First-principles data

## cubic SiP2O7 [Pa-3]
rev-vdW-DF2 results
volume: 11 Å³/atom
measured: SiP2O7 (P21/c): volume 10.88 Å³/atom (diffraction)

## monoclinic K3Ta2AsSe11 [Cc]
PBEsol results
volume: 27 Å³/atom
measured: volume 27.78 Å³/atom (diffraction)